DFT results

Within DFT (PBE), B2 TiRu (Pm3̄m) (at a pressure of 4.5 GPa) is found to have an a of 3.060 Å, a density of 8.633 g/cm3, a mean nearest-neighbor separation of 2.650 Å, a min. Ru–1NN distance of 2.650 Å, a longest Ru bond length in the first coordination shell of 2.650 Å and a (V − V0)/V0 of -2.008 %. In the lab, TiRu (CsCl type, Pm-3m) at ambient pressure shows a = 3.06 Å.

Within DFT (PBEsol), ordered Ga₀.₁₂₅Al₀.₈₇₅N (Cm) (at a pressure of 2.5 GPa) is found to have an a of 11.34 Å, a unit-cell parameter b of 3.110 Å, a lattice parameter c of 10.77 Å, a density of 3.682 g/cm3, a mean nearest-neighbor separation of 1.886 Å and a min. Al–1NN distance of 1.876 Å.

Within DFT (PBE), CuPt-ordered InGaP2 (R3m) (+0.75% biaxial strain in the (0001) plane) is found to have an a of 4.083 Å, a lattice parameter c of 19.86 Å, a density of 4.282 g/cm3, a mean nearest-neighbor separation of 2.440 Å, a min. In–1NN distance of 2.535 Å and a longest In bond length in the first coordination shell of 2.577 Å.

Within DFT (PBEsol), elpasolite (dipotassium sodium hexafluoroaluminate) (-2.25% biaxial strain parallel to (111)) is found to have an a of 8.049 Å, a density of 3.088 g/cm3, a mean nearest-neighbor separation of 2.053 Å, a min. F–1NN distance of 1.813 Å, a longest F bond length in the first coordination shell of 1.813 Å and a perpendicular strain ε⊥ along the (111) normal of 1.785 %. Experimentally, unstrained K2NaAlF6 (Fm-3m) has a = 8.118 Å (295 K, powder X-ray diffraction). Experimentally, unstrained K2NaAlF6 (elpasolite, Fm-3m) has a density of 2.99 g/cm³ (measured specific gravity).

Within PBE+D3(BJ), BiVS₄ (P2/m) is found to have an a of 5.264 Å, a unit-cell parameter b of 3.507 Å, a lattice parameter c of 6.578 Å, a density of 5.318 g/cm3, a mean nearest-neighbor separation of 2.418 Å and a β (conventional cell) of 93.50 °.

Within PBE+D3(BJ), NbWS₃Se (P3m1) (+2.4% biaxial strain parallel to (0001)) is found to have an a of 3.335 Å, a lattice parameter c of 12.03 Å, a density of 6.479 g/cm3, a mean nearest-neighbor separation of 2.473 Å, a min. Se–1NN distance of 2.556 Å and a longest Se bond length in the first coordination shell of 2.556 Å.

Within DFT-LDA, YAg₄In (F4̄3m) is found to have an a of 7.662 Å, a density of 9.380 g/cm3, a mean nearest-neighbor separation of 2.864 Å, a min. Ag–1NN distance of 2.708 Å and a longest Ag bond length in the first coordination shell of 2.710 Å.

Hf₂TiSiO₈ (I4̄m2) was studied in DFT (PBEsol), where its a equals 6.652 Å, its lattice parameter c equals 6.147 Å, its density equals 6.848 g/cm3, its mean nearest-neighbor separation equals 1.780 Å, its min. Hf–1NN distance equals 2.063 Å and its longest Hf bond length in the first coordination shell equals 2.328 Å.

Within DFT (PBEsol), ilmenite-type SnMnO3 (R-3) (at 2.5 GPa) is found to have an a of 5.339 Å, a lattice parameter c of 14.27 Å, a density of 6.269 g/cm3, a mean nearest-neighbor separation of 2.054 Å, a min. Mn–1NN distance of 2.079 Å and a longest Mn bond length in the first coordination shell of 2.289 Å. Experiment gives SnMnO3 (R-3) at ambient pressure a = 5.359, c = 14.505 Å (diffraction).

Ga₂SbCl (P6̄m2) was studied in rev-vdW-DF2, where its a equals 3.657 Å, its lattice parameter c equals 19.64 Å, its density equals 4.332 g/cm3, its mean nearest-neighbor separation equals 2.618 Å, its min. Cl–1NN distance equals 2.643 Å and its longest Cl bond length in the first coordination shell equals 2.643 Å.

Within DFT-LDA, Zr₃NbO₈ (P4/mmm) (at a pressure of 4.5 GPa) is found to have an a of 3.510 Å, a lattice parameter c of 9.860 Å, a density of 6.762 g/cm3, a mean nearest-neighbor separation of 2.137 Å and a mean bond length between the Nb site and its 8 nearest neighbours of 2.119 Å.

Within DFT (PBEsol), Li3OCl (Pm-3m) (+2.25% biaxial strain in the (111) plane) is found to have an a of 3.888 Å, a density of 2.043 g/cm3, a mean nearest-neighbor separation of 2.099 Å, a min. O–1NN distance of 1.944 Å, a longest O bond length in the first coordination shell of 1.944 Å and a perpendicular strain ε⊥ along the (111) normal of -0.879 %. When unstrained Li3OCl (antiperovskite, Pm-3m) is measured, a = 3.91 Å.

LiPtAgGa (F4̄3m) was studied in DFT (PBEsol), where its a equals 6.191 Å, its density equals 10.63 g/cm3 and its mean nearest-neighbor separation equals 2.681 Å.

InGa₂AlO₆ (R3) (under uniaxial strain of +0.5% in the [0001] direction) was studied in DFT (PBEsol), where its a equals 5.083 Å, its lattice parameter c equals 13.54 Å, its density equals 6.201 g/cm3, its mean nearest-neighbor separation equals 1.935 Å, its min. O–1NN distance equals 1.900 Å and its longest O bond length in the first coordination shell equals 2.272 Å.

Cd₂PI (P3m1) was studied in rev-vdW-DF2, where its a equals 4.393 Å, its lattice parameter c equals 7.637 Å, its density equals 4.980 g/cm3, its mean nearest-neighbor separation equals 2.621 Å, its min. P–1NN distance equals 2.464 Å and its longest P bond length in the first coordination shell equals 2.541 Å.

Hf₂Ge (I4/mcm) (+1% biaxial strain parallel to (001)) was studied in DFT (PBE), where its a equals 6.698 Å, its lattice parameter c equals 5.293 Å, its density equals 12.02 g/cm3, its mean nearest-neighbor separation equals 2.787 Å, its min. Hf–1NN distance equals 2.858 Å and its longest Hf bond length in the first coordination shell equals 3.582 Å. As measured, unstrained Hf2Ge (I4/mcm) has a = 6.595 Å (polycrystal, powder X-ray diffraction).

TiTa₈AlC₆ (P6̄m2) (+2.4% biaxial strain parallel to (0001)) was studied in DFT (PBEsol), where its a equals 3.178 Å, its lattice parameter c equals 24.11 Å, its density equals 12.55 g/cm3, its mean nearest-neighbor separation equals 2.294 Å, its min. C–1NN distance equals 2.176 Å and its longest C bond length in the first coordination shell equals 2.255 Å.

Within PBE+U, Ba₃WV₂O₉ (P6₃/mmc) is found to have an a of 5.802 Å and a lattice parameter c of 14.41 Å.

Within PBE+D3(BJ), Pt₃S₂Se₄ (P3m1) (+1.5% biaxial strain parallel to (0001)) is found to have an a of 3.764 Å, a lattice parameter c of 13.96 Å, a density of 9.358 g/cm3, a mean nearest-neighbor separation of 2.490 Å, a min. Se–1NN distance of 2.513 Å and a longest Se bond length in the first coordination shell of 2.524 Å.

Within DFT (PBE), Ta2O5 (Cm) (+1.6% uniaxial strain along [001]) is found to have an a of 12.76 Å, a unit-cell parameter b of 7.058 Å, a lattice parameter c of 7.324 Å, a density of 7.896 g/cm3, a mean nearest-neighbor separation of 1.953 Å and a min. Ta–1NN distance of 1.872 Å. Experimentally, unstrained Ta2O5 (phase not stated) has a density of 8.2 g/cm³ (printed as specific gravity).

FeMn2CSn (P4/mmm) (at 4 GPa) was studied in DFT (PBE), where its a equals 3.846 Å, its lattice parameter c equals 3.871 Å, its density equals 8.596 g/cm3, its mean nearest-neighbor separation equals 2.085 Å, its min. Fe–1NN distance equals 1.936 Å and its longest Fe bond length in the first coordination shell equals 1.936 Å.

SrNi₂ZrO₆ (P4/mmm) (at a pressure of 12 GPa) was studied in DFT (PBEsol), where its a equals 3.597 Å, its lattice parameter c equals 7.465 Å, its density equals 6.744 g/cm3, its mean nearest-neighbor separation equals 1.960 Å and its mean bond length between the Ni site and its 6 nearest neighbours equals 1.840 Å.

Within DFT (PBEsol), iron(III) niobate (Cmmm) (+1% biaxial strain parallel to (001)) (remark: not the ground state) is found to have an a of 6.594 Å, a unit-cell parameter b of 6.766 Å, a lattice parameter c of 3.011 Å, a density of 5.260 g/cm3, a mean nearest-neighbor separation of 1.990 Å and a min. Nb–1NN distance of 1.986 Å.

MgZn₂O₃ (P3m1) was studied in DFT-LDA, where its a equals 3.194 Å, its lattice parameter c equals 7.773 Å, its density equals 4.909 g/cm3 and its mean nearest-neighbor separation equals 1.948 Å.

Within DFT-LDA, In₅GaN₆ (Cm) (under uniaxial strain of +0.8% in the [001] direction) is found to have an a of 12.61 Å, a unit-cell parameter b of 3.425 Å, a lattice parameter c of 8.239 Å, a density of 7.035 g/cm3, a mean nearest-neighbor separation of 2.065 Å and a min. N–1NN distance of 1.954 Å.

Within r2SCAN meta-GGA, manganese silicon nitride (Pna2₁) (-0.5% biaxial strain parallel to (010)) is found to have an a of 5.210 Å, a unit-cell parameter b of 6.479 Å, a lattice parameter c of 5.050 Å, a density of 4.327 g/cm3, a mean nearest-neighbor separation of 1.826 Å and a min. N–1NN distance of 1.733 Å. Measurements on MnSiN2 (orthorhombic wurtzite-derived (beta-NaFeO2 type), Pna21) find a = 5.266, b = 6.519, c = 5.073 Å (295 K, Pna21 setting, synchrotron powder XRD, on the paper's own axes). Measurements on unstrained MnSiN2 (β-NaFeO2 type, Pna21) find a density of 4.22 g/cm³ (directly measured, not X-ray).

aragonite-type lead carbonate (+2% biaxial strain parallel to (001)) was studied in DFT (PBE), where its a equals 6.408 Å, its unit-cell parameter b equals 5.342 Å, its lattice parameter c equals 8.387 Å, its density equals 6.183 g/cm3, its mean nearest-neighbor separation equals 1.556 Å and its min. Pb–1NN distance equals 2.570 Å. Experimentally, PbCO3 (Pnma) has a = 6.147, b = 5.183, c = 8.499 Å (diffraction, on the paper's own axes). Experimentally, unstrained PbCO3 (cerussite, Pnma) has a density of 6.55 g/cm³.

VPbS₂ (P6₃/mmc) (-1% biaxial strain parallel to (112̄0)) was studied in r2SCAN meta-GGA, where its a equals 3.256 Å, its lattice parameter c equals 17.19 Å, its density equals 6.732 g/cm3, its mean nearest-neighbor separation equals 2.484 Å, its min. Pb–1NN distance equals 2.884 Å and its longest Pb bond length in the first coordination shell equals 3.292 Å.

Within DFT (PBE), Cu6InSn (P4/mmm) (+1% biaxial strain in the (001) plane) is found to have an a of 3.908 Å, a lattice parameter c of 7.679 Å, a density of 8.706 g/cm3, a mean nearest-neighbor separation of 2.738 Å, a min. Sn–1NN distance of 2.736 Å and a longest Sn bond length in the first coordination shell of 2.763 Å.

Within DFT (PBE), CuPt-ordered In₀.₅Al₀.₅P (R3m) (under uniaxial strain of +1.5% in the [112̄0] direction) is found to have an a of 4.049 Å, a lattice parameter c of 19.83 Å, a density of 3.571 g/cm3, a mean nearest-neighbor separation of 2.429 Å, a min. In–1NN distance of 2.530 Å and a longest In bond length in the first coordination shell of 2.582 Å.

SrFePt (Imma) (under uniaxial strain of +2.4% in the [100] direction) was studied in DFT (PBEsol), where its a equals 5.266 Å, its unit-cell parameter b equals 5.654 Å, its lattice parameter c equals 7.545 Å, its density equals 10.01 g/cm3, its mean nearest-neighbor separation equals 2.819 Å and its min. Sr–1NN distance equals 3.124 Å.

Within DFT (PBE), CaOsO₂Se (P4/mmm) (at a pressure of 6 GPa) is found to have an a of 3.867 Å, a lattice parameter c of 5.327 Å, a density of 7.114 g/cm3, a mean nearest-neighbor separation of 2.240 Å, a min. Ca–1NN distance of 2.734 Å and a longest Ca bond length in the first coordination shell of 2.734 Å.